According to r2SCAN+rVV10, a lithium-on-copper substitution (next to 2 Ag and 10 Cu) in NiAg2Cu5 [#47] (1 in 20) has a density of electronic states g(E) within roughly 0.4 eV on either side of the Fermi level of 0.417 states/eV per atom.
According to optB86b-vdW, WSeTe [#59] has a computed bandgap of 0.9 eV.
According to GGA-PBEsol, the (001) surface of Mn5Co6Si [Immm] (11.9 Å film) has a work function φ of 4.9 eV.
According to GGA-PBEsol, a neutral vacant oxygen site (site 4 of 6) in MgCdZn4O6 [#6] (24-atom cell, from the pure elements) has a formation energy of 2.5 eV.
At the GGA-PBEsol level, Pt2Ni3GeSi3 [#38] shows an optical reflectance for 589 nm light of 57.35 %, a refractive index n (λ = 589 nm) of 3.115, a k (589 nm) of 3.504, a refractive index n (λ = 193 nm) of 1.901 and a k (193 nm) of 2.427.
According to GGA-PBEsol, the (100) Mg2Cd3Se2Te3 surface [#119] (6.7 Å film) has an ionization potential (IP) of 5.5 eV.
At the LDA level, the (001) pyrite-type iron ditelluride surface [#205] (6.2 Å film) shows a density of electronic states g(E) within roughly 0.2 eV on either side of the Fermi level of 0.633 states/eV per atom.
At the r²SCAN level, neutral antisite platinum on the nickel sublattice in CoPtNiSi3 [#160] (24-atom cell) shows a density of electronic states g(E) within roughly 0.4 eV on either side of the Fermi level of 0.452 states/eV per atom.
According to HISS, the (110) Fe2PtPdNi2 surface [#123] (11.1 Å film) (remark: doubtful: the cells may be in different spin or electronic states, so their differences needn't come from the stated change) has a highest spin magnetic moment among all atomic sites of 3.437 μ_B.
According to r²SCAN, a (100)-oriented surface of strontium peroxide (SrO2) [#71] (18.9 Å film) has an ionization potential (IP) of 3.4 eV.
According to r²SCAN, a silver-on-palladium substitution in ZrRhPdAu [#47] (1 in 8) has a density of electronic states g(E) within roughly 0.4 eV on either side of the Fermi level of 0.519 states/eV per atom.
At the GGA-PBEsol level, the (11-20) surface of Cs5CuBi2 [R-3m] (16.1 Å film) shows an electron affinity (EA) of 2.0 eV.
At the r²SCAN level, a slab model of the (100) surface of TiAu (about 14 Å thick, with Pt for the outermost Au) (remark: doubtful) shows a work function φ of 4.2 eV.
According to GGA-PBEsol, the (11-20) RhNiCu2 surface [#166] (5.1 Å film) has a density of electronic states g(E) within roughly 0.2 eV on either side of the Fermi level of 1.293 states/eV per atom, a spin polarization ratio near the Fermi energy of -50.52 % and a highest spin magnetic moment among all atomic sites of 0.833 μ_B.
At the r2SCAN+rVV10 level, the (001) Na2Li2IrO4 surface [#12] (12.0 Å film) (remark: doubtful: it includes the strain energy of another functional's geometry) shows a surface energy σ of 0.6 J/m^2.
According to HSE, a neutral In vacancy (site 1 of 7) in In7N2P2Sb3 [R3m] (42-atom cell, from the pure elements) (remark: doubtful: it includes the strain energy of another functional's geometry) has a formation energy of 0.5 eV.
At the LDA level, a chlorine-on-sulfur substitution in ordered Mg0.25Zn0.75S [#215] (1 in 16) shows a computed widest DOS gap near the Fermi level E_F of 2.190 eV and a computed highest occupied to lowest unoccupied eigenvalue gap of 0.000 eV. In the lab, Mg0.25Zn0.75S (alloy, P63mc) shows a band gap of 3.95 eV (film, 300 K, optical transmission).
According to r²SCAN, a neutral V-on-S antisite in CsVS2O8 [P-3] (36-atom cell, from the pure elements) (remark: doubtful: it includes the strain energy of another functional's geometry) has a formation energy of -3.2 eV.
According to vdW-DF-cx, the (100) Ti5Si surface [#65] (9.8 Å film) (remark: doubtful: it includes the strain energy of another functional's geometry) has a surface energy σ of 2.1 J/m^2.
At the PET-OMat-S (machine-learned potential) level, TaRhCoZn [#216] shows a cell volume per atom of 14 Å³ per atom.
At the PET-OMat-S (machine-learned potential) level, the (010) surface of IrCo5Al6 [Cmmm] (12.1 Å film) shows a surface energy σ of 2.1 J/m^2.
At the HSE level, the (101) surface of FePt5 [P4/mmm] (8.0 Å film) shows a computed bandgap of 0.0 eV.
According to r²SCAN, the (001) Ni2SeTe2 surface [#2] (5.0 Å film) has a surface energy σ of 0.2 J/m^2.
At the SG4 level, Hf3RhCo2 [#65] shows a cell volume per atom of 16 Å³ per atom.